{"compound": "Cs2N3Br", "space_group": "P4/mbm", "method": "PBEsol+D3(BJ)", "E_f [eV atom⁻¹]": -1.08}
{"compound": "rhombohedral TiSHCl", "space_group": "R3m", "method": "optB86b-vdW", "hole eff. mass (directional harmonic avg.) [m_0]": 1.160}
{"compound": "wolframite TaInO4", "space_group": "P2/c", "method": "MACE-MPA-0 (machine-learned potential)", "volume [A^3/atom]": 12.5, "measured": "volume = 11.98 Å³/atom (diffraction)"}
{"compound": "ZrAuCuIn", "space_group": "F-43m", "system": "on the lattice of ZrRhCuIn", "method": "TPSS", "N(E) within ~0.2 eV of E_F [states/eV per atom]": 0.354, "mean magnitude of the group velocity on the Fermi surface [10⁵ m/s]": 6.389}
{"compound": "monoclinic Al4Co6Rh3Ag3", "space_group": "Cm", "method": "vdW-DF2", "calculated band gap [eV]": 0.00}
{"compound": "Zr4CoRh5Sn4", "space_group": "Pm", "method": "DFT-PBEsol", "volume [A^3/atom]": 18.0}
{"compound": "tetragonal MoTiNb2", "space_group": "P4/mmm", "system": "uniaxially strained by +0.5% along [001]", "method": "DFT-PBEsol", "volume [A^3/atom]": 16.6}
{"compound": "tetragonal Ga2ZnCuRh4", "space_group": "I4mm", "method": "DFT (r2SCAN)", "volume [A^3/atom]": 13.3}